{"formula": "monoclinic ZrO2", "sg": "P21/c", "case": "(010) surface, 7.9 Å film", "measured": "bulk ZrO2 (P21/c): band gap 5.5 eV", "xc": "PBE0@PBE", "theoretical bandgap energy [eV]": 4.3}